Calculated properties

Calculations on AgAlO2 [P63/mmc] with PBEsol (remark: without LO-TO splitting) yield a maximum zone-center phonon frequency (no LO-TO splitting) of 782 cm-1. Experimentally, AgAlO2 (3-layer polytype, R-3m) has a highest zone-centre phonon of 711 cm⁻¹ (powder, Raman). With PET-MAD-S 1.6 (machine-learned potential), we obtain for AuAg9In2 [Cmmm] (remark: without LO-TO splitting) a maximum zone-center phonon frequency (no LO-TO splitting) of 149 cm-1. Calculations on WMo3S6Se2 [Pmm2] with PET-MAD-S 1.6+D3(BJ) (machine-learned potential) (remark: without LO-TO splitting) yield a maximum zone-center phonon frequency (no LO-TO splitting) of 431 cm-1. Calculations on an atomically thin sheet of GaS (in the GaSe lattice) with rSCAN (remark: without LO-TO splitting) yield a maximum zone-center phonon frequency (no LO-TO splitting) of 341 cm-1. Calculations on ScAlO3 [R3c] with SevenNet-l3i5 (machine-learned potential) (remark: without LO-TO splitting) yield a maximum zone-center phonon frequency (no LO-TO splitting) of 683 cm-1. With MACE-MPA-0 (machine-learned potential), we obtain for Au2In [I4/mmm] (remark: without LO-TO splitting) a maximum zone-center phonon frequency (no LO-TO splitting) of 140 cm-1. Calculations on ordered MgSe0.25Te0.75 [Pm] with r2SCAN (remark: without LO-TO splitting) yield a maximum zone-center phonon frequency (no LO-TO splitting) of 286 cm-1. Calculations on β-Si3N4 with PBEsol (remark: without LO-TO splitting) yield a maximum zone-center phonon frequency (no LO-TO splitting) of 1040 cm-1. Experiment gives it a highest zone-centre phonon of 1045 cm⁻¹ (beta, ceramic, 300 K, micro-Raman). With PBE, we obtain for InBN2 [P3m1] (remark: without LO-TO splitting) a maximum zone-center phonon frequency (no LO-TO splitting) of 1121 cm-1. With optB88-vdW, we obtain for B1 AlP (remark: without LO-TO splitting) a maximum zone-center phonon frequency (no LO-TO splitting) of 192 cm-1. Experimentally, AlP (zincblende, F-43m) has a zone-centre TO phonon of 439.4 cm⁻¹ (single crystal). With PET-OMAD-S (machine-learned potential), we obtain for LiPtGa2 [Fm-3m] (remark: without LO-TO splitting) a maximum zone-center phonon frequency (no LO-TO splitting) of 344 cm-1. Calculations on FeCo2Pt4 [R-3m] with EAM (force field) (remark: without LO-TO splitting) yield a maximum zone-center phonon frequency (no LO-TO splitting) of 247 cm-1. Calculations on Cs2PtCl6 [Fm-3m] with PBE (remark: without LO-TO splitting) yield a maximum zone-center phonon frequency (no LO-TO splitting) of 318 cm-1. Experimentally, it has a highest zone-centre phonon of 335 cm⁻¹ (powder, Raman). With PBEsol, we obtain for ZrSiO4 [F-43m] (remark: without LO-TO splitting) a maximum zone-center phonon frequency (no LO-TO splitting) of 1049 cm-1. Experiment gives ZrSiO4 (zircon, tetragonal, I41/amd) a highest zone-centre phonon of 1008 cm⁻¹ (Raman spectroscopy). With LDA, we obtain for anti-litharge CuI (remark: without LO-TO splitting) a maximum zone-center phonon frequency (no LO-TO splitting) of 169 cm-1. When CuI (F-43m) is measured, the highest zone-centre phonon is 133 cm⁻¹ (single crystal, 80 K, Raman). With PET-OMAD-S (machine-learned potential), we obtain for gamma TiAl (6 GPa) (remark: without LO-TO splitting) a maximum zone-center phonon frequency (no LO-TO splitting) of 338 cm-1. With r2SCAN, we obtain for Cd5S3Se2 [R3m] (-1% biaxial strain in the (0001) plane) (remark: without LO-TO splitting) a maximum zone-center phonon frequency (no LO-TO splitting) of 295 cm-1. Calculations on TiFe [Pm-3m] with PBEsol (remark: without LO-TO splitting) yield a maximum zone-center phonon frequency (no LO-TO splitting) of 252 cm-1. With r2SCAN+D3(BJ), we obtain for W2SSeTe2 [P3m1] (-3% biaxial strain in the (0001) plane) (remark: without LO-TO splitting) a maximum zone-center phonon frequency (no LO-TO splitting) of 410 cm-1. With GFN1-xTB (tight binding), we obtain for 3R-MoS2 [R3m] (+2.25% isotropic strain within the (0001) plane) (remark: doubtful: it relaxed to a cell whose proportions differ from the given one's by over 8%; without LO-TO splitting) a maximum zone-center phonon frequency (no LO-TO splitting) of 389 cm-1. In the lab, unstrained MoS2 (P63/mmc) shows a highest zone-centre phonon of 470 cm⁻¹ (300 K, infrared reflectivity). Calculations on ordered Si0.5Sn0.5 [Pmma] (+0.75% isotropic strain within the (001) plane) with GFN1-xTB (tight binding) (remark: without LO-TO splitting) yield a maximum zone-center phonon frequency (no LO-TO splitting) of 455 cm-1. With PBE, we obtain for an atomically thin sheet of ordered AlSe0.5S0.5 (in-plane εxx = εyy = +1%) (remark: without LO-TO splitting) a maximum zone-center phonon frequency (no LO-TO splitting) of 460 cm-1. Calculations on GaAlAsSb [P3m1] with PBEsol (remark: without LO-TO splitting) yield a maximum zone-center phonon frequency (no LO-TO splitting) of 323 cm-1. Calculations on an atomically thin sheet of NiO (in-plane εxx = εyy = -1%) with PET-OMat-S (machine-learned potential) (remark: without LO-TO splitting) yield a maximum zone-center phonon frequency (no LO-TO splitting) of 553 cm-1.